First-principles data

CdYCsN$_{2}$ (P$\bar{4}$m2, No. 115) / PET-MAD-S 1.6 (machine-learned potential) (remark: without LO-TO splitting) / highest zone-center phonon frequency: 409 cm⁻¹
D022 TiAl3 (I4/mmm) / PBE / density of states within about 0.2 eV of the Fermi level: 0.446 states/eV per atom / mean Fermi velocity: 4.546 10⁵ m/s
η-Co$_{3}$Mo$_{3}$C / PBE / formation energy: 0.0 eV per atom
ZrGe3O8 (C222), -3% biaxial strain in the (100) plane / PBEsol / volume: 11 Å³ per atom
Ga3Pb (Pm-3m) / LDA (remark: doubtful: it includes the strain energy of another functional's geometry) / formation energy: 0.2 eV per atom
AlB$_{3}$N$_{3}$Sb (Pmm2, No. 25) / LDA (remark: doubtful) / density of states within about 0.2 eV of the Fermi level: 0.199 states/eV per atom
Mn$_{2}$HgO$_{4}$ (C2/c, No. 15) / WC / largest spin moment on one atom: 3.595 μB
Li4Cl3Br (C2/m), -2.4% biaxial strain in the (010) plane / PET-OMat-S+D3(BJ) (machine-learned potential) / energy relative to the unstrained cell: 4.811 meV/atom / mean in-plane stress, positive in tension: -2.004 GPa
Nb4AsP3 (C2), +1.6% biaxial strain in the (001) plane / r2SCAN / density of states within about 0.2 eV of the Fermi level: 0.125 states/eV per atom / energy relative to the unstrained cell: 10.20 meV/atom / mean in-plane stress, positive in tension: 6.292 GPa
CrMo$_{7}$N$_{8}$ (P3m1, No. 156) / PBEsol / volume: 10 Å³ per atom
Ga3Al3As2Sb4 (Cm), -0.8% biaxial strain in the (100) plane / PBEsol / hole mass (harmonic mean over directions): 0.146 m_e / energy relative to the unstrained cell: 1.440 meV/atom / mean in-plane stress, positive in tension: -0.998 GPa
CdHgZnS3 (P3m1) / Stillinger-Weber (force field) (remark: without LO-TO splitting) / highest zone-center phonon frequency: 445 cm⁻¹
Zr$_{2}$Hf$_{3}$N$_{5}$ (R$\bar{3}$m, No. 166) / PBE / volume: 12 Å³ per atom
ScNi5 (P6/mmm), -2.4% uniaxial strain along [0001] / r2SCAN / density of states within about 0.2 eV of the Fermi level: 0.766 states/eV per atom / spin polarisation near the Fermi level: -54.97 % / largest spin moment on one atom: 0.503 μB
Ruddlesden-Popper Sr2ZrO4 (I4/mmm) / r2SCAN / volume: 16 Å³ per atom
Sc$_{2}$BiLaO$_{6}$ (R32, No. 155), constrained to the LaBiAl$_{2}$O$_{6}$ lattice / RPBE / computed smallest direct gap: 2.211 eV
Pb3Ga5 (C222) / PBEsol / formation energy: 0.1 eV per atom
NbTiO4 (Cmmm) / PBEsol / volume: 11 Å³ per atom
GeSi$_{3}$O$_{8}$ (P$\bar{4}$, No. 81), uniaxially strained by +1% along [100] / rigid-ion Morse (force field) (remark: doubtful) / energy relative to the unstrained cell: 0.719 meV/atom / uniaxial stress, positive in tension: 1.289 GPa
Al$_{3}$PAsSb (P3m1, No. 156), +0.75% shear, axes [0001] and [11$\bar{2}$0] / GW (G0W0@PBE) / computed smallest direct gap: 1.301 eV
W$_{3}$V$_{2}$Ta (Cmmm, No. 65) / r2SCAN / density of states within about 0.2 eV of the Fermi level: 0.771 states/eV per atom
GaAlCu$_{2}$O$_{4}$ (P$\bar{3}$m1, No. 164) / PBE (remark: doubtful) / hole mass (harmonic mean over directions): 3.411 m_e
YAu2 (I4/mmm), on the lattice of ScAu2 / r2SCAN / lowest optical phonon at the zone centre (negative if imaginary): 110.1 cm⁻¹
trigonal Se, +0.8% (0001) biaxial strain / PBE+D3(BJ) (remark: doubtful) / mean electronic relative permittivity: 20.18 / long-wavelength refractive index (mean over directions): 4.493 [experimental value: unstrained Se (trigonal, P3121): electronic permittivity = 12 (along c, far-infrared reflectivity), refractive index = 3 (middle principal value)]
In3AlP4 (R3m), on the lattice of In3AlAs4 / PBEsol / mean electron effective mass: 0.04 electron masses
VZn3 (Pm-3m), -3% biaxial strain in the (001) plane / SevenNet-0 (machine-learned potential) (remark: without LO-TO splitting) / highest zone-center phonon frequency: 228 cm⁻¹
Co (P4$_{1}$32, No. 213) / r2SCAN / net magnetic moment: 1.8 μB per atom [experimental value: Co (phase not stated): saturation moment per atom = 1.71 μB (ground state)]
ordered In$_{0.5}$Ga$_{0.25}$Al$_{0.25}$As (P$\bar{4}$2m, no. 111) / MACE-MPA-0 (machine-learned potential) / shear modulus (Hill average): 25.37 GPa / Young's modulus (Hill average): 66.59 GPa / elastic constant C11: 75.91 GPa / elastic constant C12: 49.15 GPa / elastic constant C13: 50.40 GPa / elastic constant C33: 82.25 GPa
MnB$_{4}$ (Pnnm, No. 58), FM ordering / PBE / density of states within about 0.4 eV of the Fermi level: 0.203 states/eV per atom / spin polarisation near the Fermi level: -1.20 % / largest spin moment on one atom: 0.587 μB
ReSnTe$_{4}$ (P$\bar{6}$m2, No. 187) / PBEsol (remark: doubtful: it includes the strain energy of another functional's geometry) / formation energy: 0.2 eV per atom
AlBaBO$_{3}$F$_{2}$ (P$\bar{6}$2c, No. 190), uniaxially strained by +0.75% along [0001] / r2SCAN / volume: 12 Å³ per atom [experimental value: unstrained AlBaBO3F2 (P63/m): volume = 12.12 Å³/atom (diffraction)]
ZnPb$_{3}$S$_{2}$Se$_{2}$ (Cm, No. 8) / HSE03 / computed smallest direct gap: 1.848 eV